DFT results

Compound, Symmetry, Case, experiment, Theory, Remark, Result
triclinic C8H28F6N2O4V2, "P-1, no. 2", at 2 GPa, -, r2SCAN+D3(BJ)+SOC, -, total magnetic moment per atom 0.04 Bohr magnetons per atom
trigonal NiCo2, "P-3m1, no. 164", -, -, EAM (force field), without LO-TO splitting, maximum zone-center phonon frequency (no LO-TO splitting) 275 cm^-1
tetragonal GeSnSTe, "I-4m2, no. 119", -, -, r2SCAN, -, calculated band-gap energy 0.00 eV
BaNbP2O8, P-3m1, -, -, rSCAN, "doubtful: a missing or small moment may come from starting with too little spin, or none", density of states within about 0.4 eV of the Fermi energy 0.383 states/eV per atom
monoclinic Ag2NaRbSe2, "C2/m, no. 12", -, -, PBEsol+U, -, calculated band-gap energy 1.83 eV
C2Cl4N3As, Cmcm, -, -, LDA, doubtful, directional harmonic mean hole mass ⟨1/mh*⟩⁻¹ 2.035 m0
tetragonal ZnAu2Ti, "P4/mmm, no. 123", on the lattice of TiAu2Al, -, r2SCAN-L, -, total magnetic moment per atom 0.27 Bohr magnetons per atom
rhombohedral BiOF, "R-3m, no. 166", -, BiOF (P4/nmm): volume 14.66 Å³/atom (diffraction), vdW-DF3-opt2, -, volume 15.5 Å^3/atom
Bi2Sb2STe5, R3m, -, -, PBEsol0, -, calculated band-gap energy 1.26 eV
InBiSe2, C2/m, -, -, PBEsol, -, density of states within about 0.4 eV of the Fermi energy 0.084 states/eV per atom
Sn6Si3C, I-4m2, at 2 GPa, -, r2SCAN, -, volume 25.4 Å^3/atom
stannite Cu2ZnSiTe4, I-42m, -3% uniaxial strain along [110], "unstrained Cu2ZnSiTe4 (stannite, I-42m): band gap 1.47 eV (300 K, direct)", PBEsol, -, calculated band-gap energy 0.00 eV
monoclinic CoCaS2O8, "C2/m, no. 12", spins 120° spiral, -, HSE06, -, calculated band-gap energy 4.95 eV
SnNb2O6, C2/c, -, -, PBEsol, -, directional harmonic mean hole mass ⟨1/mh*⟩⁻¹ 0.885 m0
hexagonal NiPdBa2Sb2, "P-6m2, no. 187", -, -, HSE12, doubtful, volume 29.7 Å^3/atom
Ca2Sr2SiGe, P-4m2, -, -, PBEsol+SOC, doubtful, conduction-band effective mass 0.46 m0
monoclinic Zn2Pb4N2AsP, "Pm, no. 6", -, -, HSE06, -, average first-shell bond length around the Pb site 2.506 Å
P, P42/mnm, -, "P (yellow (white) phosphorus, I-43m): density 1.82 g/cm³ (293 K)", r2SCAN+D3(BJ), -, mass per unit volume 2.811 g/cc; average nearest-neighbor distance 2.048 Å; a 3.513 Å; average first-shell bond length around the P site 2.048 Å
monoclinic As2Se3, "C2/m, no. 12", +2% uniaxial strain along [010], "unstrained As2Se3 (phase not stated): smallest direct gap 2.0 eV (single crystal, 300 K, optical absorption)", HSE06+D3, -, calculated minimum direct band gap 1.056 eV; energy relative to the unstrained structure 2.840 meV per atom; uniaxial stress (tension positive) 1.854 GPa
rhombohedral InRu4Nb3, "R-3m, no. 166", -1.5% biaxial strain in the (0001) plane, -, r2SCAN, -, density of states within about 0.2 eV of the Fermi energy 0.970 states/eV per atom; energy relative to the unstrained structure 8.121 meV per atom; mean biaxial stress (tension positive) -5.681 GPa
orthorhombic NiPt5Ge3, "Amm2, no. 38", at 9 GPa, -, SevenNet-l3i5 (machine-learned potential), -, volume 14.6 Å^3/atom
Hg2Be3S4Se, I-4m2, -, -, r2SCAN, without LO-TO splitting, maximum zone-center phonon frequency (no LO-TO splitting) 582 cm^-1
orthorhombic IrFeLaSi2, "F222, no. 22", I-4m2 order, -, PET-OMat-S (machine-learned potential), -, volume 17.1 Å^3/atom
hexagonal WZrN2, "P-6, no. 174", -3% biaxial strain in the (0001) plane, -, MACE-MPA-0 (machine-learned potential), -, volume 11.2 Å^3/atom
orthorhombic Pd2Nb, "Immm, no. 71", +1.2% biaxial strain in the (001) plane, -, PET-OMat-S (machine-learned potential), -, volume 16.2 Å^3/atom
orthorhombic Cu3CoFe4B4, "Amm2, no. 38", -, -, PET-OMat-S (machine-learned potential), without LO-TO splitting, maximum zone-center phonon frequency (no LO-TO splitting) 529 cm^-1
hexagonal ordered GaSe0.75S0.25, "P63mc, no. 186", -1.2% uniaxial strain along [1-100], -, HSE06+D3(BJ), -, calculated band-gap energy 1.94 eV
tetragonal Mg4S2SeTe, "P-4m2, no. 115", -, -, HSEsol, -, conduction-band effective mass 0.26 m0
tetragonal Ir4Cu3, "I4/mmm, no. 139", -, -, r2SCAN, -, density of states within about 0.2 eV of the Fermi energy 0.755 states/eV per atom
orthorhombic GaIn2P2As, "Imm2, no. 44", -, -, LDA, -, volume 23.8 Å^3/atom
cubic NbS, "Fm-3m, no. 225", -, -, GFN1-xTB (tight binding), -, calculated band-gap energy 0.00 eV
Hf3RhNi2Al3, P-62m, -, -, r2SCAN, -, density of states within about 0.2 eV of the Fermi energy 0.486 states/eV per atom; shear modulus (VRH average) 64.85 GPa; Young's modulus (Voigt–Reuss–Hill average) 171.4 GPa; elastic constant C11 244.9 GPa; elastic constant C12 93.33 GPa; elastic constant C13 145.4 GPa